First-principles data

Compound & Symmetry & System & Functional & Remark & Theoretical direct band gap [eV] & experiment \\
\hline
zinc-blende CdTe & F-43m & on the r2SCAN+rVV10 structure & TASK & - & 1.99 & band gap 1.5 eV (zinc blende) \\
AgPd(IO3)3 & P-1 & on the r2SCAN structure & G0W0 from PBE & - & 3.21 & - \\
Ba$_{5}$Ta$_{4}$O$_{15}$ & #164 & on the r2SCAN structure & G0W0 from r²SCAN & - & 5.12 & - \\
olivine Cd$_{2}$GeO$_{4}$ & - & on the r2SCAN structure & HLE17 & - & 2.44 & - \\
sylvite (KCl) & - & - & DFT (PBE) & - & 5.05 & band gap 8.7 eV \\
tetragonal CsAuCl3 perovskite & I4/mmm & - & HSE06, corrected for spin-orbit coupling & - & 1.82 & - \\
MnGeP$_{2}$ & #122 & - & r²SCAN+D3 & D3 may have made this false & 1.36 & - \\
ZnIn$_{2}$Te$_{4}$ & #82 & on the r2SCAN+rVV10 structure & HISS & - & 2.02 & smallest direct gap 1.87 eV (reflectivity) \\
scheelite-type PbMoO$_{4}$ & - & on the r2SCAN structure & LC-ωPBE & - & 8.81 & - \\
LaVO$_{4}$ & #14 & - & LAK & - & 4.08 & - \\
Ag$_{2}$In$_{2}$GeSe$_{6}$ & #9 & - & r2SCAN meta-GGA & - & 0.85 & band gap 1.62 eV (100 K, optical absorption edge) \\
CsCl-type TlI & - & - & PBE0 & - & 3.26 & TlI (Cmcm): band gap 2.79 eV \\
Mg$_{4}$Nb$_{2}$O$_{9}$ & #165 & - & HSE06 hybrid DFT & - & 5.38 & - \\
cotunnite-type BaH$_{2}$ & - & - & HSE06 hybrid DFT & - & 4.44 & - \\
3R-CuInO$_{2}$ & - & - & r²SCAN0 & - & 3.84 & - \\
orthorhombic ErFeO$_{3}$ & - & - & B3LYP & 4f levels left out & 3.55 & ErFeO3 (Pnma): band gap 2.1 eV (nanostructure) \\